Computed values

According to r2SCAN+SOC, AlTi5ZrP2 in Amm2 has a calculated band gap E_g of 0.00 eV.
According to HSE06, scheelite-type LuVO4 in I41/a has a calculated band gap E_g of 4.13 eV. Experimentally, LuVO4 (I41/amd) has a band gap of 3.79 eV (normal-incidence reflectance maximum).
At the HSE06 level, Ca2PbBiO6 in R3 shows a calculated band gap E_g of 0.00 eV.
According to HSE06, CuAgC4N6 in Amm2 (-1% biaxial strain in the (001) plane) has a calculated band gap E_g of 3.75 eV.
According to HSE06, Cu5NiMo in Cm has a calculated band gap E_g of 0.00 eV.
According to HSEsol, barium iron niobate (Ba2FeNbO6) in Fm-3m has a calculated band gap E_g of 2.60 eV.
At the r2SCAN level, MnNa2F6 in P-31m (AFM, alternating (0001) planes) shows a calculated band gap E_g of 3.60 eV.
According to r2SCAN, Sc5PSe4 in I4/m (+0.8% uniaxial strain parallel to [100]) has a calculated band gap E_g of 0.00 eV.